DFT results

Q: What does GGA-PBEsol give for silver zinc phosphate (AgZnPO4) (space group I-4, #82) (+0.8% biaxial strain in the (001) plane)?
A: The volume is 14.1 Å³ per atom.
When unstrained AgZnPO4 (P21/c) is measured, the volume is 14.08 Å³/atom (296 K, diffraction).

Task: estimate the HSE06+D3(BJ) result for C4N6 (space group Cmce) (at 2 GPa) (remark: without LO-TO splitting).
Answer: highest zone-center phonon 2416 cm⁻¹